Simulation summary

ZrTiGe$_{2}$ (zirconium titanium germanide) [#166], [0001] axis strained uniaxially by +1.6% by DFT-PBE -> calculated band gap 0.00 eV
CaMg$_{2}$N$_{2}$ (calcium magnesium nitride) [#164] by HSE06@PBE -> calculated band gap 3.27 eV [experiment: band gap 3.25 eV (powder, optical reflectance)]